{"formula": "Ba₄O₁₀Ti₃", "sg": "Cmce", "xc": "DFT-HSE06", "cell volume per atom [A^3/atom]": 14.9}
{"formula": "K16BiV15O48", "sg": "Pm", "xc": "DFT-r2SCAN", "cell volume per atom [A^3/atom]": 15.8}
{"formula": "O₅Sc₄", "sg": "I4/m", "xc": "DFT-r2SCAN", "cell volume per atom [A^3/atom]": 11.6}
{"formula": "Mn2AlO6", "sg": "Pbcn", "xc": "DFT-r2SCAN", "cell volume per atom [A^3/atom]": 8.9}
{"formula": "RbLa3Te4", "sg": "P63/mmc", "xc": "r2SCAN+rVV10", "cell volume per atom [A^3/atom]": 36.9}
{"formula": "cubic antiperovskite Ba3SbN", "sg": "Pm-3m", "xc": "DFT-r2SCAN", "cell volume per atom [A^3/atom]": 33.5}
{"formula": "thallium pyrophosphate (Tl₄P₂O₇)", "sg": "P3̄m1", "xc": "DFT-r2SCAN", "cell volume per atom [A^3/atom]": 16.7}
{"formula": "W2Ir", "sg": "P42/mnm", "xc": "DFT-r2SCAN", "cell volume per atom [A^3/atom]": 15.4}
{"formula": "As₂O₆Sr₃", "sg": "R3̄c", "xc": "DFT-r2SCAN", "cell volume per atom [A^3/atom]": 16.0}
{"formula": "Li2AgI3", "sg": "Cmc21", "xc": "r2SCAN+rVV10", "cell volume per atom [A^3/atom]": 32.9}
{"formula": "N₄TiWZr", "sg": "P2/m", "xc": "DFT-r2SCAN", "cell volume per atom [A^3/atom]": 11.6}
{"formula": "Al₃HfLi₃Mg₂₄O₄₀Zn₈", "sg": "P3", "xc": "DFT-r2SCAN", "cell volume per atom [A^3/atom]": 9.4}
{"formula": "BaP₆Pt₄", "sg": "R3̄", "xc": "DFT-r2SCAN", "cell volume per atom [A^3/atom]": 17.9}
{"formula": "MgAl2O4", "sg": "Cmcm", "xc": "DFT-HSE06", "cell volume per atom [A^3/atom]": 8.5, "lab value": "MgAl2O4 (Fd-3m): volume = 9.42 Å³/atom (diffraction)"}
{"formula": "Al₄Cu₂Li₄Se₁₆Zn₇", "sg": "I4̄2m", "xc": "DFT-r2SCAN", "cell volume per atom [A^3/atom]": 22.0}
{"formula": "normal spinel magnesium indium sulfide", "xc": "r2SCAN+rVV10", "cell volume per atom [A^3/atom]": 22.2, "lab value": "volume = 21.80 Å³/atom (diffraction)"}
{"formula": "CaTe2O7", "sg": "Imma", "xc": "DFT-r2SCAN", "cell volume per atom [A^3/atom]": 13.3}
{"formula": "Ga₉O₂S₁₃Tl₃", "sg": "P6̄", "xc": "DFT-r2SCAN", "cell volume per atom [A^3/atom]": 22.2}
{"formula": "GaHfSn", "sg": "P4/nmm", "xc": "DFT-r2SCAN", "cell volume per atom [A^3/atom]": 21.1}
{"formula": "K3NaCu4Se4", "sg": "Pmm2", "xc": "optB86b-vdW", "cell volume per atom [A^3/atom]": 26.0}
{"formula": "In₂Pt₃", "sg": "Pnma", "xc": "DFT-r2SCAN", "cell volume per atom [A^3/atom]": 18.4}
{"formula": "cubic pyrochlore Ca₂O₇Os₂", "xc": "r2SCAN+U", "cell volume per atom [A^3/atom]": 12.3, "lab value": "Ca2O7Os2 (Imma): volume = 12.22 Å³/atom (diffraction)"}
{"formula": "MnPdHg", "sg": "I4mm", "xc": "DFT-r2SCAN", "cell volume per atom [A^3/atom]": 16.8}
{"formula": "NiO₂Zn", "sg": "R3̄m", "xc": "DFT-HSE06", "cell volume per atom [A^3/atom]": 9.4}